First-principles data

Crystal; Symmetry; Theory; Volume [Å³/atom]; experiment
Rb2WClI2Br3; Fmm2; mBEEF; 36.6; -
ordered Mg0.75Hg0.25Te0.75Se0.25; R3m; PET-OMat-S (machine-learned potential); 33.1; -
La2RhGa; P21/m; PET-OMAD-S (machine-learned potential); 25.1; -
CsRbNaAs; P63mc; MACE-MPA-0 (machine-learned potential); 40.4; -
ordered Ba0.25Sr0.75S; P63/mmc; MACE-MPA-0 (machine-learned potential); 29.4; -
MnRhCoGa; F-43m; GGA-PBEsol; 12.3; -
ordered CdS0.6Te0.4; Imm2; PET-OMat-S (machine-learned potential); 29.8; -
CaTlTeI; R3m; SCAN+rVV10; 37.5; -
Ga2GeSe; I-42d; vdW-DF3-opt1; 23.6; -
PdAuAgIn2; P3m1; r²SCAN; 20.0; -
Y3Ga2SnGe; Cm; BEEF-vdW; 23.7; -
Y6Ru8BiSb; P2/m; PET-OMat-S (machine-learned potential); 19.0; -
FrCuO2; Cmcm; HSE; 23.1; -
VO2; P-1; r²SCAN; 11.7; VO2 (P21/c): volume = 9.79 Å³/atom (diffraction)
W3SiO8; C222; SOGGA11; 10.7; -
RbInPo; Cmcm; GGA-PBEsol; 40.8; -